double perovskite Ba2YTaO6 in Fm-3m, #225 | HSE | computed band gap 5.0 eV [observed: band gap 4.6 eV (powder, diffuse reflectance)]